Calculated properties

Calculations on the (010) surface of ordered PbS0.2Se0.4Te0.4 (#160) (thickness t = 8.8 Å) with HSE03 yield a calculated smallest direct gap of 1.467 eV. Calculations on the (110) surface of tetragonal SiS2 (I-42d) (10.0 Å film) with HSE06@PBE yield a calculated smallest direct gap of 3.608 eV. With PBE+D3(BJ), we obtain for wurtzite BP (P63mc) a calculated smallest direct gap of 2.759 eV. Measurements on BP (F-43m) find a smallest direct gap of 4.25 eV (film, photo- and electroreflectance). With HSE06@PBE, we obtain for the (100) surface of t-HfO2 (thickness t = 10.7 Å) a calculated smallest direct gap of 5.591 eV. Experiment gives bulk HfO2 (monoclinic, P21/c) a smallest direct gap of 5.61 eV (powder, 300 K, diffuse reflectance).